Simulation summary

At the r2SCAN level, Ti3VO5 [Cm] shows an enthalpy of formation of -2.85 eV per atom. According to r²SCAN+rVV10, Cu2MoO6 [No. 60] has a total magnetic moment per atom of 0.00 μB per atom. At the r2SCAN level, Lu2FeCoC2 [No. 115] shows a shear modulus of elasticity of 71 GPa and an E-modulus of 181 GPa. According to r2SCAN, Be2GeON2 [No. 186] has a calculated direct band gap of 4.85 eV. According to r²SCAN+U+rVV10, LiCu2VO4 [No. 121] has a bulk elastic modulus of 102 GPa. At the r²SCAN+rVV10 level, ErYO2(SeO4) [No. 11] shows a calculated density of 6.23 g/cm³ and an energy relative to the most stable decomposition products of -3 meV per atom. At the r2SCAN level, AgGaSiO5 [Pc] shows an average volume per atom of 14.7 Å³/atom. According to HSE06, boron subphosphide [No. 53] has a calculated band gap of 1.34 eV. In experiments on B6P (R-3m), the band gap is 3.35 eV.